Calculations on TaMoW<sub>2</sub> in Fm-3m with PBEsol (remark: doubtful) yield a mean Fermi velocity of 8.060 10⁵ m/s. Calculations on NaErO<sub>2</sub> in I4<sub>1</sub>/amd with r2SCAN+SOC yield a net magnetic moment of 0.7 μB/atom. With SCAN+rVV10, we obtain for AgPS in Pnma a theoretical smallest direct gap of 0.557 eV. Calculations on Li<sub>2</sub>CaSnTe<sub>2</sub>Se<sub>2</sub> in Fmm2 with PBEsol (remark: doubtful) yield a mean electronic relative permittivity of 9.075 and a long-wavelength refractive index (mean over directions) of 3.012. Calculations on Cu<sub>3</sub>Nb<sub>2</sub>O<sub>8</sub> in P-1 with HSE12s (remark: not the ground state) yield a theoretical band gap of 4.1 eV. In the lab, Cu3Nb2O8 (P-1) shows a band gap of 2.5 eV (film, 145 nm, 295 K, UV-vis absorption edge). Calculations on AlN in Fm-3m (-1.5% biaxial strain in the (111) plane) with N12 yield a volume of 8 Å³/atom. In experiments on unstrained AlN (P63mc), the volume is 10.43 Å³/atom (diffraction). With PBEsol, we obtain for In<sub>2</sub>Al<sub>3</sub>As<sub>3</sub>P<sub>2</sub> in Imm2 a hole mass (harmonic mean over directions) of 0.203 m_e, a shear modulus (Hill average) of 35.73 GPa, a Young's modulus (Hill average) of 91.64 GPa, a Poisson's ratio (Hill average) of 0.282 and a Vickers hardness (empirical estimate) of 5.395 GPa. With r2SCAN, we obtain for delta-AuSn in P6<sub>3</sub>/mmc a density of states within about 0.2 eV of the Fermi level of 0.316 states/eV per atom, a mean Fermi velocity of 12.05 10⁵ m/s, a Drude plasma energy (mean over directions) of 7.492 eV, a Drude plasma energy (in the basal plane) of 7.705 eV, a Drude plasma energy (along c) of 7.046 eV and a resistivity times mean free path, ρλ (mean over directions) of 10.94 10⁻¹⁶ Ω m². Calculations on Cd3Hg2Se2Te3 in R3m with AM05 yield a volume of 33 Å³/atom. Calculations on K3H2F in Immm (at 1.5 GPa) with HSE06 (remark: without LO-TO splitting) yield a highest zone-center phonon frequency of 750 cm-1. With GFN1-xTB (tight binding), we obtain for anatase TiO2 in I41/amd (+2% biaxial strain in the (100) plane) a theoretical smallest direct gap of 1.720 eV. In experiments on unstrained TiO2 (anatase, I41/amd), the smallest direct gap is 3.5 eV. With PBEsol, we obtain for CdCuO<sub>2</sub> in I-42d (remark: without LO-TO splitting) a highest zone-center phonon frequency of 455 cm-1. With PET-OMAD-S (machine-learned potential), we obtain for Cu3AuIn8 in Pm-3m a bulk modulus of 66 GPa. With r2SCAN+D4, we obtain for KNaI2Cl4 in P-1 a theoretical band gap of 2.2 eV. With MACE-MPA-0 (machine-learned potential), we obtain for Pd7Cd in Fm-3m (+2.4% uniaxial strain along [110], other dimensions held) a lowest optical phonon at the zone centre (negative if imaginary) of 77.85 cm⁻¹. Calculations on MgScPtRh in F-43m with r2SCAN yield a lowest optical phonon at the zone centre (negative if imaginary) of 135.3 cm⁻¹, an electron-phonon coupling constant λ of 0.164 and an electrons' mean free path at 300 K of 20.49 nm. Calculations on Mg<sub>2</sub>Pb<sub>3</sub>S<sub>3</sub>Se<sub>2</sub> in R-3m (-1% isotropic strain within the (10-10) plane) with MACE-MPA-0 (machine-learned potential) yield an energy relative to the unstrained cell of 1.324 meV/atom and a mean in-plane stress, positive in tension of -0.868 GPa. Calculations on ZnGaNO in Pca2<sub>1</sub> with SevenNet-l3i5 (machine-learned potential) yield a volume of 12 Å³/atom. With HSEsol, we obtain for Zr4W in I4/m a theoretical band gap of 0.0 eV. With PBEsol, we obtain for K<sub>5</sub>AgO<sub>2</sub>S in P4/mmm (remark: without LO-TO splitting) a highest zone-center phonon frequency of 550 cm-1. With r2SCAN-L, we obtain for Cd<sub>3</sub>HgSSe<sub>3</sub> in Pm a volume of 29 Å³/atom. Calculations on BaSr<sub>2</sub>CaSe<sub>4</sub> in Cmmm with SCAN+rVV10 yield a hole mass (harmonic mean over directions) of 0.464 m_e and an energy of mixing from Ba3CaSe4 and Sr3CaSe4 in the Cmmm structure of -3.552 meV/atom. With MS0, we obtain for TaNbMn in Ima2 a density of states within about 0.4 eV of the Fermi level of 0.979 states/eV per atom and an energy of mixing from Nb2Mn and Ta2Mn in the I4/mcm structure of 33.92 meV/atom. Calculations on ScNiPdIn in F-43m with r2SCAN+rVV10 yield a formation energy of -0.7 eV/atom. Calculations on BaGeAs2O8 in C2/m (+1% biaxial strain in the (001) plane) with HSE06 yield a theoretical band gap of 5.0 eV. Calculations on TaTiCN in Pmm2 with HSE12 yield a theoretical band gap of 0.0 eV. With PET-OMat-S (machine-learned potential), we obtain for Ga<sub>2</sub>B<sub>2</sub>N<sub>2</sub>SbAs in Cm a lowest optical phonon at the zone centre (negative if imaginary) of 93.21 cm⁻¹. With OFR2, we obtain for CsRbTe in F-43m a theoretical band gap of 2.0 eV. With HSE06, we obtain for InGa<sub>2</sub>AlAs<sub>4</sub> in I-42m a theoretical smallest direct gap of 1.304 eV. With r2SCAN, we obtain for Hf<sub>4</sub>Al<sub>2</sub>SiGe<sub>3</sub> in Cm a density of 9.690 g/cm³, a mean distance to the nearest neighbour of 2.615 Å, a lattice constant a of 6.973 Å, a lattice constant b of 7.785 Å, a lattice constant c of 6.967 Å and a β of the conventional cell of 113.2 °. With PBEsol, we obtain for Ca<sub>3</sub>BSbO<sub>3</sub> in P6<sub>3</sub>/mmc an elastic constant C13 of 28.64 GPa, an elastic constant C33 of 103.1 GPa, an elastic constant C44 of 35.44 GPa, a Poisson's ratio (Hill average) of 0.227, a longitudinal speed of sound in a polycrystal of 5.940 km/s and a transverse speed of sound in a polycrystal of 3.530 km/s. Calculations on CaAlF<sub>6</sub> in Fm-3m (uniaxial [111] strain of +1.5%, laterally clamped) with r2SCAN yield a lowest optical phonon at the zone centre (negative if imaginary) of 49.55 cm⁻¹.